Simulation summary

zinc-blende CdSe (F-43m), -3% uniaxial strain along [001]
functional: DFT-PBE
remark: without LO-TO splitting
highest optical phonon frequency at Γ: 159 1/cm
measured: unstrained CdSe (zincblende, F-43m): zone-centre TO phonon = 169 cm⁻¹ (300 K)

RuCuAl2 (Amm2)
functional: PET-OMat-S (machine-learned potential)
remark: without LO-TO splitting
highest optical phonon frequency at Γ: 382 1/cm

O3-ScNaO2, (0001) in-plane biaxial strain of -1.5%
functional: DFT-PBEsol
remark: without LO-TO splitting
highest optical phonon frequency at Γ: 542 1/cm

WC-type VN, ε_[1-100] = +3%, uniaxial
functional: DFT-PBEsol
remark: without LO-TO splitting
highest optical phonon frequency at Γ: 600 1/cm

hexagonal NiB (P63/mmc, #194), (0001) in-plane biaxial strain of +3%
functional: PET-OMat-S (machine-learned potential)
remark: without LO-TO splitting
highest optical phonon frequency at Γ: 1229 1/cm

tetragonal SnCu2O4 (I-42m, #121)
functional: SevenNet-l3i5 (machine-learned potential)
remark: doubtful: it relaxed to a cell whose proportions differ from the given one's by over 8%; without LO-TO splitting
highest optical phonon frequency at Γ: 551 1/cm

Al3As2Sb (P3m1)
functional: PET-MAD-S 1.6 (machine-learned potential)
remark: without LO-TO splitting
highest optical phonon frequency at Γ: 367 1/cm

monoclinic Ta2YScO8 (C2, #5)
functional: SevenNet-l3i5 (machine-learned potential)
remark: without LO-TO splitting
highest optical phonon frequency at Γ: 792 1/cm

trigonal AlGaAsSb (P3m1, #156), (0001) in-plane biaxial strain of -1.5%
functional: PBE+D3
remark: without LO-TO splitting
highest optical phonon frequency at Γ: 359 1/cm

rhombohedral Al4C3 (R-3m), +3% biaxial strain in the (0001) plane
functional: vdW-DF
remark: without LO-TO splitting
highest optical phonon frequency at Γ: 840 1/cm
measured: Al4C3 (R-3m): highest zone-centre phonon = 864 cm⁻¹ (the highest of six Raman-active modes, at room temperature, by Raman spectroscopy, on a powder)

In2AlP2Sb (I-4m2), -0.75% biaxial strain in the (001) plane
functional: PET-MAD-S 1.6 (machine-learned potential)
remark: without LO-TO splitting
highest optical phonon frequency at Γ: 388 1/cm

Al2PAs (P-4m2), on the lattice of Ga2PAs
functional: MACE-MPA-0 (machine-learned potential)
remark: without LO-TO splitting
highest optical phonon frequency at Γ: 379 1/cm

rhombohedral InScN2 (R-3m, #166)
functional: DFT-PBEsol
remark: without LO-TO splitting
highest optical phonon frequency at Γ: 580 1/cm

1T-HfSe2 (P-3m1, #164), under 1 GPa
functional: PBE+D3(BJ)
remark: without LO-TO splitting
highest optical phonon frequency at Γ: 223 1/cm

MoSi2-type Ni2Ta, (100) in-plane biaxial strain of +0.75%
functional: EAM (force field)
remark: without LO-TO splitting
highest optical phonon frequency at Γ: 251 1/cm

alpha-quartz GeO2
functional: DFT (LDA)
remark: without LO-TO splitting
highest optical phonon frequency at Γ: 914 1/cm
measured: highest zone-centre phonon = 960 cm⁻¹ (Raman)